DFT results

We ran r²SCAN+rVV10 on the 193Ir Mössbauer spectrum of tetragonal Ba$_{2}$IrZnN (P4/mmm) and found that its iridium isomer shift referenced to metallic iridium is 1.67 mm/s.
We ran r2SCAN meta-GGA on monoclinic Cs$_{2}$K$_{2}$RuO$_{4}$ (C2/m) and found that its valence-band separation E$_{v1}$ − E$_{v2}$ within the VBM spin channel is 0.00 eV.
We ran r²SCAN+U on triclinic YFe$_{2}$O$_{4}$ (P$\bar{1}$) and found that its elastic stiffness C24 is 0.2 GPa, its elastic stiffness C25 is 0.9 GPa, its elastic stiffness C26 is -0.3 GPa, its elastic stiffness C34 is 1.5 GPa, its elastic stiffness C35 is 0.5 GPa and its elastic stiffness C36 is -2.0 GPa.
When rock-salt CsCl (Fm-3m) is calculated with r²SCAN+rVV10, the V/N is 41.5 Å³ per atom. Experiment gives CsCl (Fm-3m) a volume of 43.24 Å³/atom (diffraction).
We ran r²SCAN+rVV10 on the 121Sb Mössbauer spectrum of Ca4SbTe3 (Pm-3m) and found that its Sb isomer shift relative to InSb is 0.55 mm/s and its Sb quadrupole coupling constant is 0.00 mm/s.
When Rb2CrBrCl3 (Aea2) is calculated with r²SCAN+U+rVV10 shifted to the HSE06 gap, the RI (long-wavelength limit) is 1.78, the optical permittivity ε$_{opt}$ is 3.16, the refractive index n (λ = 589 nm) is 1.89, the long-wavelength birefringence is 0.134, the optical anisotropy Δn (589 nm) is 0.264 and the Abbe's number is 5.1.
We ran r2SCAN meta-GGA on tetragonal BaIr$_{2}$Al$_{2}$ (P4/nmm) and found that its n(Ba 5p) per atom summed over filled states is 5.9, its DOS-weighted average of E − E$_{F}$ over occupied Ba 5p states is -12.98 eV, its n(Ir 5d) per atom summed over filled states is 8.4, its DOS-weighted average of E − E$_{F}$ over occupied Ir 5d states is -2.48 eV, its n(Al 3p) per atom summed over filled states is 2.1 and its DOS-weighted average of E − E$_{F}$ over occupied Al 3p states is -3.41 eV.
When VP3O9 (P212121) is calculated with r²SCAN+U, the distance between the nearest phosphorus and oxygen atoms is 1.48 angstrom and the distance between the nearest vanadium and oxygen atoms is 1.97 angstrom.
When orthorhombic SrMgAuZn$_{2}$ (Imm2) is calculated with r2SCAN meta-GGA, the imaginary part of the interband dielectric function at 0.5 eV is 79, the imaginary part of the interband dielectric function at 0.75 eV is 45, the imaginary part of the interband dielectric function at 1 eV is 31, the imaginary part of the interband dielectric function at 1.25 eV is 22, the imaginary part of the interband dielectric function at 1.5 eV is 19 and the imaginary part of the interband dielectric function at 2 eV is 7.8.
When hexagonal GaMo$_{3}$Te$_{3}$ (P6$_{3}$/m) is calculated with r²SCAN+rVV10, the magnitude of the Mo quadrupole coupling constant is 3.69 MHz, the highest pure quadrupole resonance frequency of molybdenum is 1.06 MHz, the V$_{zz}$(Te) is -14.6 ×10²¹ V/m² and the Te-site field-gradient asymmetry parameter is 0.83.
When Ba3Ir4Ge16 (I4/mmm) is calculated with r2SCAN meta-GGA, the E$_{form}$ is -0.39 eV/atom.
We ran r2SCAN meta-GGA on rhombohedral Ni$_{2}$RuPdAl$_{4}$ (R$\bar{3}$m) and found that its spectral width of the indefinite-permittivity range is 0.00 eV and its mean ε2 over 800–2500 nm (interband only, no Drude term) is 33.
We ran r2SCAN meta-GGA on hexagonal ZrRu$_{3}$B$_{2}$ (P6/mmm) and found that its mean atoms-in-molecules (AIM) basin volume for Zr is 14.0 Å^3, its mean atoms-in-molecules (AIM) basin volume for Ru is 15.5 Å^3 and its mean atoms-in-molecules (AIM) basin volume for B is 7.5 Å^3.
When tetragonal CsTlTe$_{2}$ (I4/mcm) is calculated with r²SCAN+rVV10, the V$_{zz}$(Cs) is 7.20 ×10²¹ V/m², the Cs-site field-gradient asymmetry parameter is 0.00, the magnitude of the Cs quadrupole coupling constant is 0.597 MHz, the highest pure quadrupole resonance frequency of cesium is 0.128 MHz, the V$_{zz}$(Tl) is -6.80 ×10²¹ V/m² and the Tl-site field-gradient asymmetry parameter is 0.00.
When orthorhombic Mg$_{2}$NiIn$_{2}$ (Ibam) is calculated with r2SCAN meta-GGA, the mean atoms-in-molecules (AIM) basin volume for Mg is 8.3 Å^3, the mean atoms-in-molecules (AIM) basin volume for Ni is 20.8 Å^3 and the mean atoms-in-molecules (AIM) basin volume for In is 32.1 Å^3.
We ran r2SCAN meta-GGA on orthorhombic Ti$_{4}$O (Pmmm) and found that its distance between the nearest titanium and oxygen atoms is 2.04 angstrom and its smallest titanium–titanium separation d$_{min}$ is 2.55 angstrom.
When CeIrGeH (P-6m2) is calculated with r2SCAN meta-GGA, the wavelength of the dip in R(λ) is 400 nm and the reflectance at the dip is 34 %.
When Ir5InGa4 (P4/mmm) is calculated with r2SCAN meta-GGA, the imaginary part of the interband dielectric function at 0.5 eV is 33, the imaginary part of the interband dielectric function at 0.75 eV is 31, the imaginary part of the interband dielectric function at 1 eV is 26, the imaginary part of the interband dielectric function at 1.25 eV is 24, the imaginary part of the interband dielectric function at 1.5 eV is 21 and the imaginary part of the interband dielectric function at 2 eV is 15.
When tetragonal ZrCu$_{4}$Ge$_{2}$ (P4$_{2}$/mnm) is calculated with r2SCAN meta-GGA, the reflectance at 450 nm is 48 %, the reflectance at 550 nm is 49 %, the reflectance at 633 nm is 50 % and the reflectance at 650 nm is 51 %.
When monoclinic Sr$_{2}$Pt$_{2}$Bi$_{3}$ (C2/m) is calculated with r²SCAN+rVV10, the plasma frequency ω$_{p}$ is 3.69 eV, the Fermi-surface rms average of v$_{F}$ is 5.04 ×10⁵ m/s, the product of resistivity and mean free path is 19.8 ×10⁻¹⁶ Ω m², the smallest intraband plasma frequency is 2.84 eV, the largest principal plasma frequency is 4.20 eV and the ρλ product along the best axis is 17.0 ×10⁻¹⁶ Ω m².
When LaYAgAu (F-43m) is calculated with r2SCAN meta-GGA, the n(Ag 4d) per atom summed over filled states is 9.7, the DOS-weighted average of E − E$_{F}$ over occupied Ag 4d states is -5.24 eV, the n(Au 5d) per atom summed over filled states is 9.6 and the DOS-weighted average of E − E$_{F}$ over occupied Au 5d states is -4.88 eV.
We ran r2SCAN meta-GGA on Y2MgRuC (P4/mmm) and found that its mean atoms-in-molecules (AIM) basin volume for Y is 17.2 Å^3, its mean atoms-in-molecules (AIM) basin volume for Mg is 20.4 Å^3, its mean atoms-in-molecules (AIM) basin volume for Ru is 31.3 Å^3 and its mean atoms-in-molecules (AIM) basin volume for C is 13.2 Å^3.
We ran r2SCAN meta-GGA on hexagonal Sc$_{3}$CoRu$_{2}$Ga$_{3}$ (P$\bar{6}$2m) and found that its real part ε$_{1}$ of the complex permittivity for 633 nm light is -0.56 and its imaginary relative permittivity (2nk) at 633 nm is 17.
We ran r2SCAN meta-GGA on tetragonal CaTaRu$_{2}$ (P4/mmm) and found that its V/N is 17.5 Å³ per atom.